Calculated properties

DFT-PBEsol run on monoclinic Y6Al2CrN3 (yttrium aluminum chromium nitride) (C2/m, monoclinic) (remark: not the ground state) finished: cell volume per atom = 19 A^3/atom
r2SCAN+rVV10 run on tetragonal La2Co2PbSi (lanthanum cobalt lead silicide) (P4mm, tetragonal) finished: cell volume per atom = 23 A^3/atom
r2SCAN-L run on ScZrSi2As2 (P4mm) finished: cell volume per atom = 18 A^3/atom
HISS run on cubic MgYCuZn intermetallic (F-43m, cubic) finished: cell volume per atom = 19 A^3/atom
r2SCAN+rVV10 run on PbSc2RuO6 (R3), +1% biaxial strain in the (0001) plane finished: cell volume per atom = 13 A^3/atom
HISS run on tetragonal HfPdAl2 intermetallic (P4/mmm, tetragonal) finished: cell volume per atom = 17 A^3/atom
r2SCAN+D3(BJ) run on trigonal Zr3S3Se2Te (P3m1, trigonal), -2.4% equibiaxial strain in (0001) finished: cell volume per atom = 24 A^3/atom
MACE-MPA-0 (machine-learned potential) run on rhombohedral CaCu4P2 (calcium copper phosphide) (R-3m, rhombohedral) finished: cell volume per atom = 15 A^3/atom
DFT-r2SCAN run on tetragonal In2Ga2BAs5 (I-4m2, tetragonal), under uniaxial strain of +3% in the [110] direction finished: cell volume per atom = 23 A^3/atom
DFT-r2SCAN run on RuB2-type osmium diboride finished: cell volume per atom = 9 A^3/atom [measured: volume = 9.18 Å³/atom (diffraction)]
PET-OMAD-S (machine-learned potential) run on orthorhombic BaAgZn2Ga intermetallic (Imm2, orthorhombic), 3 GPa finished: cell volume per atom = 21 A^3/atom
DFT-HSE06 run on tetragonal TiCoAl intermetallic (I4mm, tetragonal), under uniaxial strain of -1.5% in the [001] direction finished: cell volume per atom = 13 A^3/atom
DFT-HSE06 run on tetragonal LaPt3B (lanthanum platinum boride) (P4mm, tetragonal) finished: cell volume per atom = 17 A^3/atom
EAM (force field) run on tetragonal Ti3Co2Cu intermetallic (P4/mmm, tetragonal) finished: cell volume per atom = 14 A^3/atom
DFT-HSE06 run on monoclinic Sc5Rh intermetallic (C2/m, monoclinic) finished: cell volume per atom = 22 A^3/atom
DFT-r2SCAN run on Sc4AsSe3 (Cmmm), +3% biaxial strain in the (001) plane finished: cell volume per atom = 21 A^3/atom
DFT-HSE06 run on rhombohedral YGaH6 (yttrium gallium hydride) (R-3m, rhombohedral) finished: cell volume per atom = 9 A^3/atom
GFN1-xTB (tight binding) run on PtTiNb2S8 (P3m1), +2.4% biaxial strain in the (0001) plane (remark: doubtful: it relaxed to a cell whose proportions differ from the given one's by over 8%) finished: cell volume per atom = 17 A^3/atom
DFT-r2SCAN run on tetragonal Ta5NbC4 (tantalum niobium carbide) (P4/m, tetragonal) finished: cell volume per atom = 12 A^3/atom
DFT-HSE06 run on NbTa3 (Immm), at 8 GPa finished: cell volume per atom = 17 A^3/atom
r2SCAN+rVV10 run on hexagonal Mg3BN3 (magnesium boronitride) (P6_3/mmc, hexagonal), +0.75% equibiaxial strain in (0001) finished: cell volume per atom = 12 A^3/atom [measured: unstrained Mg3BN3 (P63/mmc): volume = 12.46 Å³/atom (diffraction)]
PBEsol+D3(BJ) run on tetragonal Ag2CdGeTe4 (I-42m, tetragonal) finished: cell volume per atom = 30 A^3/atom
r2SCAN+D3(BJ) run on monoclinic V2MoTe6 (vanadium molybdenum telluride) (C2/m, monoclinic), under uniaxial strain of -2.25% in the [010] direction finished: cell volume per atom = 25 A^3/atom
SevenNet-0 (machine-learned potential) run on hexagonal Mg2PtZn intermetallic (P6_3/mmc, hexagonal) finished: cell volume per atom = 18 A^3/atom